Li2Fe2Mo3O12 (Pbcn): theory against experiment

Volume
- measured: 15.06 Å³/atom (diffraction)
- calculated, r2SCAN+U: 15.11 Å³/atom